Computed values

AuBO$_{2}$ (C2/c) / r2SCAN+D3(BJ) (remark: without LO-TO splitting) / highest zone-center phonon frequency 1213 cm-1
Ir$_{7}$NiTa$_{4}$ (C2/m), +2% biaxial strain in the (001) plane / DFT (r2SCAN) (remark: without LO-TO splitting) / highest zone-center phonon frequency 196 cm-1
Ag$_{2}$CdGeSe$_{2}$Te$_{2}$ (C2) / DFT (LDA) (remark: without LO-TO splitting) / highest zone-center phonon frequency 252 cm-1
PbS$_{4}$Sr$_{3}$ (P4/mmm), on the lattice of BaSr3S4 / DFT (r2SCAN) (remark: without LO-TO splitting) / highest zone-center phonon frequency 232 cm-1
ILaPt (P-3m1), +1.5% biaxial strain in the (0001) plane / HSE06+D3 (remark: without LO-TO splitting) / highest zone-center phonon frequency 166 cm-1
Ba$_{4}$F$_{2}$O$_{3}$ (C2/m) / DFT (r2SCAN) (remark: without LO-TO splitting) / highest zone-center phonon frequency 368 cm-1
Mo$_{2}$NiPtTi$_{8}$ (I4/mmm), -1.5% biaxial strain in the (100) plane / DFT (r2SCAN) (remark: without LO-TO splitting) / highest zone-center phonon frequency 302 cm-1
Al$_{3}$As$_{2}$N (P3m1) / PET-OMat-S (machine-learned potential) (remark: without LO-TO splitting) / highest zone-center phonon frequency 684 cm-1
AlAs$_{4}$In$_{3}$ (Pmm2) / DFT (LDA) (remark: without LO-TO splitting) / highest zone-center phonon frequency 347 cm-1
BaO$_{8}$S$_{2}$Sr (R-3) / DFT (PBEsol) (remark: without LO-TO splitting) / highest zone-center phonon frequency 1145 cm-1
AlO$_{3}$Sn (P-31m) / DFT (r2SCAN) (remark: without LO-TO splitting) / highest zone-center phonon frequency 769 cm-1
Ge$_{2}$TaTi (Pmmm) / DFT (PBEsol) (remark: without LO-TO splitting) / highest zone-center phonon frequency 226 cm-1
zirconium(IV) sulfide (ZrS$_{2}$) (R-3m), -0.5% biaxial strain in the (0001) plane / PET-OMAD-S+D3(BJ) (machine-learned potential) (remark: without LO-TO splitting) / highest zone-center phonon frequency 358 cm-1; vs measured: unstrained ZrS2 (1T trigonal (phase I), P-3m1): highest zone-centre phonon 332.7 cm⁻¹ (powder, Raman scattering)
CuIr$_{2}$Pt (Fm-3m) / DFT (PBEsol) (remark: without LO-TO splitting) / highest zone-center phonon frequency 197 cm-1
BaCd$_{4}$Ga$_{2}$In$_{2}$Sr (Amm2) / hybrid DFT (HSE06) (remark: without LO-TO splitting) / highest zone-center phonon frequency 184 cm-1
scheelite yttrium niobate, -1.5% uniaxial strain along [001] / DFT (r2SCAN) (remark: without LO-TO splitting) / highest zone-center phonon frequency 799 cm-1; vs measured: unstrained YNbO4 (M fergusonite (monoclinic), C2/c): highest zone-centre phonon 832 cm⁻¹ (Raman-active modes only, Raman spectroscopy)
CN$_{3}$NbTi$_{3}$ (P4/mmm) / DFT (PBEsol) (remark: without LO-TO splitting) / highest zone-center phonon frequency 666 cm-1
PbS$_{2}$Se$_{2}$Zn$_{3}$ (Pm) / hybrid DFT (HSE06) (remark: without LO-TO splitting) / highest zone-center phonon frequency 322 cm-1
Al$_{2}$SSe$_{3}$Sn$_{2}$ (Fmm2), -4.5% uniaxial strain along [010], other dimensions held / DFT (PBEsol) (remark: without LO-TO splitting) / highest zone-center phonon frequency 444 cm-1
2H-tungsten diselenide, +6.75% shear strain between [1-100] and [11-20] / SevenNet-l3i5+D3(BJ) (machine-learned potential) (remark: without LO-TO splitting) / highest zone-center phonon frequency 310 cm-1; vs measured: unstrained WSe2 (P63/mmc): highest zone-centre phonon 310 cm⁻¹ (resonant Raman scattering)
tetragonal zirconium dioxide, +2% uniaxial strain along [100] / DFT (PBEsol) (remark: without LO-TO splitting) / highest zone-center phonon frequency 639 cm-1; vs measured: unstrained ZrO2 (tetragonal, P42/nmc): highest zone-centre phonon 648 cm⁻¹ (powder, Raman spectroscopy)
I$_{6}$MgPb$_{2}$ (C2/m) / rVV10 (remark: without LO-TO splitting) / highest zone-center phonon frequency 188 cm-1
Rb2TaSI5 (I4mm) / DFT (PBEsol) (remark: without LO-TO splitting) / highest zone-center phonon frequency 472 cm-1
Al$_{5}$AsSb$_{4}$ (R3m), +0.75% shear strain between [0001] and [11-20] / MACE-MPA-0 (machine-learned potential) (remark: without LO-TO splitting) / highest zone-center phonon frequency 318 cm-1